Simulation summary

Calculations on trigonal Ca3Fe3SbSi2O14 [P321] with r2SCAN+U+rVV10 yield a formation enthalpy of -2.57 eV atom⁻¹.
With r2SCAN+DMFT at 600 K with a fixed double counting, we obtain for L21 Co2ZrSn a sensitivity of the electrical resistivity to a factor-of-ten decrease in the assumed scattering rate of 24 % and an electronic contribution to the thermal conductivity of the paramagnetic phase at 600 K (DMFT) of 6.7 W/mK.
With r2SCAN+rVV10, we obtain for Zn2Ge2As3P [C2] a ρ of 5.11 g/cm³, an energy relative to the most stable decomposition products of 3 meV/atom and an E_coh per atom of 3.26 eV atom⁻¹.
With Boltzmann equation in the hybrid HSE06, we obtain for trigonal CdCrIO6 [P312] a proportion of lattice thermal conductivity due to interband phonon tunnelling at room temperature (Boltzmann transport, HSE06) of 1.70 % and an average frequency-normalised phonon broadening at room temperature at the HSE06 level of 0.8 %.
As measured, Cd0.5Ca0.5O (alloy, Fm-3m) has an optical gap of 2.83 eV. With G₀W₀@HSE06 with spin-orbit coupling, we obtain for orthorhombic CaCdO2 [Pmma] (start: HSE06) a theoretical band gap of 3.01 eV.
With r2SCAN meta-GGA, we obtain for monoclinic Pr6P5 [C2/m] a ρ of 5.29 g/cm³, an energy relative to the most stable decomposition products of -14 meV/atom and an electronic DOS g(EF) of 0.42 per eV per atom.
With r2SCAN meta-GGA, we obtain for FeCoAl4 [P4/mmm] a total magnetic moment per atom of 0.00 Bohr magnetons per atom.
Calculations on trigonal Fe5Si [P-3m1] with r2SCAN meta-GGA yield an atomic volume of 11.5 Å3/atom.
Calculations on Li2MgF4 [Pbam] with r2SCAN+rVV10 yield a ρ of 2.83 g/cm³, an energy relative to the most stable decomposition products of 35 meV/atom and an E_coh per atom of 4.68 eV atom⁻¹.
Calculations on monoclinic Sr6Y3Cu8FeO22 [P2/m] with r2SCAN+U (remark: the magnetic order is undecided) yield a maximum local moment m_max of 3.39 μ_B, a net magnetization of 0.12 T, a magnitude of the spin polarization at the Fermi level of 100 % and a lowest energy among non-FM spin configurations, referenced to FM of 0.0 meV per magnetic atom.
As measured, Bi2Te3 (R-3m) has a density of 7.82 g/cm³ (tetradymite, single crystal, 293 K). Calculations on rhombohedral Bi2Te3 [R-3m] with optB86b-vdW yield a ρ of 7.66 g/cm³ and an energy relative to the most stable decomposition products of -55 meV/atom.
Calculations on MgCd2Se3 [Cmc21] with DD-r2SCANH with spin-orbit coupling yield a theoretical band gap of 2.73 eV.
Calculations on monoclinic MgSb2Se4 [C2/m] with r2SCAN+rVV10 yield a theoretical band gap of 1.22 eV.
Calculations on pyrite-type PdN2 with r2SCAN meta-GGA yield a ρ of 7.02 g/cm³, an energy relative to the most stable decomposition products of 433 meV/atom, an E_coh per atom of 4.14 eV atom⁻¹ and an electronic DOS g(EF) of 0.038 per eV per atom.
Calculations on Cs3P7 [P41] with an optimally tuned hybrid (PBE-based, with a spin-orbit correction) yield a theoretical difference between the minimum direct gap and the fundamental gap with the optimally tuned hybrid functional of 0.04 eV.
With r2SCAN meta-GGA, we obtain for cubic Cd2Ta2O7 (3 3 1) [Fd-3m] a surface energy per unit area of 1.45 J/m².
Calculations on Y5SbTe4 [I4/mmm] with r2SCAN meta-GGA yield a K0 of 61 GPa.
Calculations on HfMn3 [I4mm] (double counting: fixed, bands: r2scan, kelvin: 600, wavelength: 5000) with r2SCAN+DMFT at 600 K with a fixed double counting, paramagnetic, from the conductivity under 0.5 eV yield a plasma energy ħω_p from σ1(ω) below 0.5 eV in dynamical mean-field theory of 4.43 eV.
With phonons alone in r2SCAN, at 300 K, we obtain for tetragonal Nb5S4 [I4/m] an electronic mean free path ℓ at room temperature calculated with r²SCAN of 2.6 nm.
Calculations on Y3Pd6Zn2 [Im-3m] with r2SCAN meta-GGA yield a shear modulus μ of 43 GPa and a Young's modulus E of 113 GPa.
Calculations on hexagonal ScMgIn [P63/mmc] with r2SCAN+rVV10 yield a K0 of 64 GPa.
With r2SCAN meta-GGA, we obtain for CdInPS [Pmn21] a ρ of 4.71 g/cm³, an energy relative to the most stable decomposition products of 13 meV/atom and an E_coh per atom of 3.03 eV atom⁻¹.
With HSE06 hybrid DFT, we obtain for SnGeO4 [P21/c] a theoretical minimum direct energy gap of 3.14 eV and a ρ of 6.68 g/cm³.
Calculations on Ti4GeN2 [Cmcm] with DFT (PBEsol) yield a K0 of 204 GPa.